DFT results

- ordered InP₀.₅As₀.₅ (#115): DFT-PBEsol volume 27 Å³ per atom
- Si₄Ge₅C (#160): GFN1-xTB (tight binding) volume 21 Å³ per atom
- Cs₃RbLi₂In₂F₁₂ (#160): DFT-r2SCAN volume 17 Å³ per atom
- SnO2 (P6222): DFT-r2SCAN (remark: doubtful) volume 23 Å³ per atom [experiment: SnO2 (P42/mnm): volume = 11.91 Å³/atom (diffraction)]
- TiSi₂C₃ (#156): DFT-PBEsol volume 11 Å³ per atom
- rhombohedral BaTiO₃ (#160), -1.5% [0001] uniaxial strain: SevenNet-0 (machine-learned potential) volume 13 Å³ per atom [experiment: unstrained BaTiO3 (R3m): volume = 12.83 Å³/atom (diffraction)]
- manganese zinc telluride MnZnTe₂ (#115): DFT-PBEsol volume 28 Å³ per atom
- NaIn₃ intermetallic (#221): DFT-PBEsol volume 24 Å³ per atom
- Ga₂PN (#160): DFT-PBEsol volume 16 Å³ per atom
- BaCoOSe (#63): SevenNet-l3i5 (machine-learned potential) volume 21 Å³ per atom
- Li₂Cu₂TeO₆ (#12): DFT-PBEsol volume 11 Å³ per atom
- ordered Hf₀.₂₅Zr₀.₇₅O₂ (#115), under biaxial strain of +1.6% in the (110) plane: SevenNet-0 (machine-learned potential) volume 12 Å³ per atom
- Hf₂N₂Te (#164): DFT-PBEsol volume 16 Å³ per atom
- Al6Ga2P7N (Cm): PET-OMat-S+D3(BJ) (machine-learned potential) volume 19 Å³ per atom
- Fe₃PdNi₂ intermetallic (#12): DFT-PBEsol volume 12 Å³ per atom
- gallium aluminum nitride Ga₅AlN₆ (#146), under biaxial strain of -0.8% in the (0001) plane: r2SCAN+rVV10 volume 11 Å³ per atom